Simulation summary

1. As1 B1 [P6₃/mmc]: DFT-LDA average volume per atom 17.6 Å³ per atom [measured: As1 B1 (F-43m): volume = 13.63 Å³/atom (diffraction)]
2. C54 TiSi₂ [Fddd], under uniaxial strain of +1.5% in the [100] direction: optB88-vdW average volume per atom 14.6 Å³ per atom [measured: unstrained TiSi2 (Fddd): volume = 14.14 Å³/atom (diffraction)]
3. rock-salt LiCl, +1% (001) biaxial strain: CHGNet 0.3.0 (machine-learned potential) average volume per atom 17.2 Å³ per atom [measured: unstrained LiCl (Fm-3m): volume = 17.00 Å³/atom (diffraction)]
4. Ge1 Si3 [R3m]: GGA-PBE average volume per atom 21.2 Å³ per atom
5. SnF2 [P42/mnm]: DFT-LDA average volume per atom 17.8 Å³ per atom [measured: SnF2 (P212121): volume = 18.11 Å³/atom (diffraction)]
6. GeSiO4 [P321]: CHGNet 0.3.0 (machine-learned potential) average volume per atom 17.0 Å³ per atom
7. Co1 Fe1 Pt6 [I4/mmm]: GGA-PBEsol average volume per atom 14.2 Å³ per atom
8. Ba2 Fe1 O6 Ta1 [P4/mmm], 3 GPa: GGA-PBEsol average volume per atom 12.8 Å³ per atom
9. Mg6Cu16Si7-type Mn₆Ni₁₆Ge₇: GGA-PBE average volume per atom 12.5 Å³ per atom
10. Bi1 Ge1 Sb1 Te4 [I4̄m2]: DFT-LDA average volume per atom 31.5 Å³ per atom
11. HfTiSe4 [Cmmm]: MACE-MPA-0 (machine-learned potential) average volume per atom 25.0 Å³ per atom
12. face-centered cubic Cu: GGA-PBEsol average volume per atom 11.3 Å³ per atom [measured: volume = 11.50 Å³/atom (diffraction)]
13. Al2 Ni1 Pt1 [P2₁], -1.6% (010) biaxial strain: GGA-PBEsol average volume per atom 13.1 Å³ per atom
14. Bi1 In2 Ni6 Sb1 [Pmm2], -0.5% (100) biaxial strain: GGA-PBEsol average volume per atom 15.5 Å³ per atom
15. Cr1 Fe1 Se1 Te1 [P3m1]: GGA-PBEsol average volume per atom 17.1 Å³ per atom
16. Ge1 Mg2 O5 Zn2 [R3m]: GGA-PBE average volume per atom 13.1 Å³ per atom
17. FePtMn6 [Cmcm]: PET-OMat-S (machine-learned potential) average volume per atom 12.2 Å³ per atom
18. Si1 Sn1 [C2/c], +1% (001) biaxial strain: GFN1-xTB (tight binding) average volume per atom 26.9 Å³ per atom
19. cubic TiC: AM05 average volume per atom 9.9 Å³ per atom [measured: volume = 10.13 Å³/atom (diffraction)]
20. Ga1 In3 Te4 [I422], under uniaxial strain of -0.8% in the [001] direction: MACE-MPA-0 (machine-learned potential) average volume per atom 32.4 Å³ per atom
21. FePtB [Fmmm]: r2SCAN meta-GGA average volume per atom 11.1 Å³ per atom
22. L10 FePd: GGA-PBEsol average volume per atom 13.2 Å³ per atom
23. Al1 B1 N1 P1 [P3m1]: rev-vdW-DF2 average volume per atom 13.2 Å³ per atom
24. Pd [Im-3m]: GGA-PBEsol average volume per atom 14.7 Å³ per atom [measured: Pd (Fm-3m): volume = 14.71 Å³/atom (diffraction)]